Q: What does BEEF-vdW give for Ta2RhAu (P4/mmm)?
A: The average DOS within approximately ±0.4 eV of the Fermi level is 0.692 states/eV per atom, the maximum zone-centre vibrational frequency of the computational cell is 197.5 1/cm and the enthalpy of mixing ΔH_mix from the P4/mmm end members TaRh and TaAu is -5.158 meV per atom.

Task: estimate the optB86b-vdW result for ordered Mg0.4Cd0.2Zn0.4S (I-4m2).
Answer: cell volume per atom 22.0 Å³ per atom

Q: What does r²SCAN give for Ca2Cd2AsS2Cl (Imm2)?
A: The lowest ω_opt(Γ) (< 0 if imaginary) is -33.36 1/cm.

Q: What does MACE-MPA-0 (machine-learned potential) give for SrCuSn3 (I4mm)?
A: The elastic stiffness coefficient c44 is 11.28 GPa, the Poisson's ratio (Hill) is 0.394, the longitudinal wave velocity of the polycrystalline aggregate is 3.164 km s⁻¹, the polycrystalline transverse sound velocity is 1.323 km s⁻¹ and the Debye temperature ΘD from the average sound velocity is 149.2 K.

Q: What does PET-MAD-S 1.6 (machine-learned potential) give for AgScIrPt (F-43m)?
A: The lowest ω_opt(Γ) (< 0 if imaginary) is 103.8 1/cm.

Task: estimate the r²SCAN result for Nb2TaMo (C2/m) (on the lattice of Nb2WMo).
Answer: electron-phonon coupling parameter 0.925 and electronic MFP λe (T = 300 K) 4.633 nm

Task: estimate the HSE06 result for Pb3Hf2TiO9 (P3m1).
Answer: E_f -2.49 eV atom⁻¹

Task: estimate the HISS result for BePb2Zn2Te5 (R3m).
Answer: cell volume per atom 32.9 Å³ per atom

Q: What does PET-OMAD-S (machine-learned potential) give for NiAs-type PtSn (P63/mmc) (+1.6% biaxial strain in the (11-20) plane)?
A: The strain energy is 5.751 meV per atom and the direction-averaged in-plane stress σip (positive for tension) is 2.790 GPa.

Q: What does r2SCAN+SOC give for Sr3Li2Mg2P4 (P-3m1)?
A: The E_f is -1.16 eV atom⁻¹.

Q: What does r²SCAN give for Cs2GeCl5I (I4mm) ((110) in-plane biaxial strain of -0.75%)?
A: The εzz (z normal to the (110) plane) is 0.639 %.

Q: What does r²SCAN give for Y2ZrScP2 (Immm) ((001) in-plane biaxial strain of +0.8%)?
A: The lowest ω_opt(Γ) (< 0 if imaginary) is 123.2 1/cm.

Q: What does PET-OMAD-S (machine-learned potential) give for MgTl2Se4 (P-42m)?
A: The lowest ω_opt(Γ) (< 0 if imaginary) is 38.35 1/cm, the lattice thermal conductivity at 300 K, averaged over x, y and z is 2.486 W/mK, the lattice contribution to the thermal conductivity normal to the c axis at 300 K is 2.860 W/mK, the c-axis lattice thermal conductivity at 300 K is 1.736 W/mK and the isotopically pure lattice thermal conductivity κ_pure at 300 K, averaged over x, y and z is 2.509 W/mK.

Q: What does PBEsol give for CrSi2-type tantalum digermanide?
A: The cell volume per atom is 15.8 Å³ per atom.
As measured, it has a volume of 15.79 Å³/atom (diffraction).

Q: What does SevenNet-l3i5 (machine-learned potential) give for Hf3Nb3Pd2 (Immm)?
A: The Hill shear modulus is 21.97 GPa, the Hill-averaged Young's modulus is 62.67 GPa, the maximum zone-centre vibrational frequency of the computational cell is 163.6 1/cm, the Poisson's ratio (Hill) is 0.426, the longitudinal wave velocity of the polycrystalline aggregate is 3.887 km s⁻¹ and the polycrystalline transverse sound velocity is 1.393 km s⁻¹.

Q: What does revTPSS give for V2CuGa (P4/mmm)?
A: The average DOS within approximately ±0.2 eV of the Fermi level is 0.867 states/eV per atom and the mean carrier speed at the Fermi energy is 3.190 10⁵ m/s.